According to PBE+U, CsNiSnO4 in P21 has an enthalpy of formation of -1.50 eV per atom.
According to HSE06, Rb2SnGeI6 in P4/mmm has a calculated energy gap of 0.18 eV.
According to SCAN, altaite (lead monotelluride) has an atomic volume of 34.1 A^3/atom. Experiment gives it a volume of 33.60 Å³/atom (diffraction).
According to PBE, CdHgSTe in R3m (+3% biaxial strain in the (0001) plane) has a frequency of the lowest Γ-point optical mode (negative values denote imaginary frequencies) of 18.54 1/cm.
According to PET-MAD-S 1.6 (machine-learned potential), Pb2Pd3As in R-3m (remark: without LO-TO splitting) has a highest Γ-point phonon frequency of 185 1/cm.
At the SevenNet-0 (machine-learned potential) level, MnTe (manganese monotelluride) in P63/mmc (under biaxial strain of +1.2% in the (0001) plane) shows a strain energy of 1.451 meV/atom and a direction-averaged in-plane stress σip (positive for tension) of 0.815 GPa.
At the PBE level, a sheet of WMoSe4 (-1.2% biaxial strain in its plane) shows a calculated Eg (direct) of 1.553 eV.
At the PBE level, caesium silver antimony chloride double perovskite in Fm-3m shows an atomic volume of 31.8 A^3/atom. Experimentally, Cs2AgSbCl6 (Fm-3m) has a volume of 30.32 Å³/atom (213 K, diffraction).
At the PBEsol level, Ruddlesden-Popper Sr2ZrO4 in I4/mmm (under biaxial strain of -3% in the (001) plane) shows a calculated energy gap of 3.50 eV.
According to r2SCAN, Fe3NiP4O16 in Pm has a highest spin moment of any atom of 4.160 Bohr magnetons.
At the r2SCAN level, PtCu in Pm-3m shows an electronic density of states near the Fermi level (within about 0.2 eV) of 0.963 states/eV per atom and a ⟨vF⟩ of 3.285 10⁵ m/s.
According to PBE, HfN (hafnium(III) nitride) in P63/mmc (at 10 GPa) (remark: doubtful) has a ⟨vF⟩ of 5.164 10⁵ m/s.
According to PET-MAD-S 1.6 (machine-learned potential), GeSi2 in P-3m1 has a C44 of 44.83 GPa.
According to PBE, YAlTaNbO8 in P2 ([010] axis strained uniaxially by +1%) has an atomic volume of 11.8 A^3/atom.
At the PBEsol level, BaIn2Al2 in Imm2 (under biaxial strain of +1.2% in the (001) plane) shows an atomic volume of 26.2 A^3/atom.
At the PBE level, Ga4AlP5 in Imm2 (remark: doubtful) shows a CBM effective mass of 0.34 m0.